DFT results

TlInBi2 (Pmma) by PBEsol → volume 29.3 Å³ per atom
Fe1 Mn3 (Pm-3m, #221) by MEAM (force field) → volume 12.3 Å³ per atom
epsilon-Ag3Sn (Pmmn, #59) by PBEsol → volume 18.2 Å³ per atom [lab value: volume 18.49 Å³/atom (diffraction)]
Au3 Mg2 Zn1 (P-3m1, #164) by SevenNet-l3i5 (machine-learned potential) → volume 17.4 Å³ per atom
Se1 Te1 W1 (R3m, #160) by PBE+D3(BJ) → volume 22.0 Å³ per atom
K1 N2 Na1 Pb1 (P-4m2, #115) by PET-MAD-S 1.6 (machine-learned potential) → volume 21.0 Å³ per atom
Na2 Nb1 O6 Ta1 (R-3, #148) by PBE → volume 12.2 Å³ per atom
polar orthorhombic hafnia (Pca21, #29) by PET-OMAD-S (machine-learned potential) → volume 10.9 Å³ per atom [lab value: HfO2 (P21/c): volume 11.53 Å³/atom (diffraction)]